DFT results

According to DFT-HSE06, hexagonal MoP (space group P6₃/mmc, #194) has an atomic volume of 14.1 Å3/atom. When MoP (P-6m2) is measured, the volume is 14.35 Å³/atom (diffraction).
At the DFT (LDA) level, Sn2Si7C (space group R3m) (+0.75% biaxial strain in the (0001) plane) shows an atomic volume of 20.0 Å3/atom.
At the DFT-PBEsol level, rhombohedral Nb₃TiC₃ (space group R3m, #160) shows an atomic volume of 12.0 Å3/atom.
According to DFT-r2SCAN, Mg7S3Te4 (space group Imm2) has an atomic volume of 28.5 Å3/atom.
According to DFT-HSE06, RuPt2AgAl2 (space group P-4m2) has an atomic volume of 17.4 Å3/atom.
According to DFT-HSE06, BaCaSb (space group P4/nmm) has an atomic volume of 37.3 Å3/atom.
At the DFT-HSE06 level, Pt2PdAl (space group P4/mbm) shows an atomic volume of 14.7 Å3/atom.
According to DFT-HSE06, orthorhombic Ga₄NPAs₂ (space group Amm2, #38) has an atomic volume of 19.1 Å3/atom.
At the DFT (LDA) level, tetragonal Al₃NiPtRu (space group P4mm, #99) shows an atomic volume of 12.8 Å3/atom.
At the PET-MAD-S 1.6 (machine-learned potential) level, cubic MoTa₂Nb (space group Fm3̄m, #225) shows an atomic volume of 17.5 Å3/atom.
According to DFT-HSE06, Ba2CaAl (space group P4mm) has an atomic volume of 44.9 Å3/atom.
At the PET-MAD-S 1.6 (machine-learned potential) level, tetragonal Pb₂GeTe₂F₂ (space group P4̄m2, #115) shows an atomic volume of 26.0 Å3/atom.
According to DFT-HSE06, orthorhombic Pd₂NiTi₃Ge₃ (space group Amm2, #38) (+4.5% uniaxial strain along [100]) has an atomic volume of 15.0 Å3/atom.
According to DFT-PBEsol, trigonal Al₈HfY₃ (space group P3m1, #156) has an atomic volume of 19.1 Å3/atom.
At the DFT-HSE06 level, monoclinic Zn₂CdPBr₃ (space group Pm, #6) shows an atomic volume of 28.6 Å3/atom.
At the rVV10 level, 2Ha-TaSe₂ (-0.8% uniaxial strain along [1-100]) shows an atomic volume of 23.0 Å3/atom. As measured, unstrained TaSe2 (P63/mmc) has a volume of 21.58 Å³/atom (diffraction).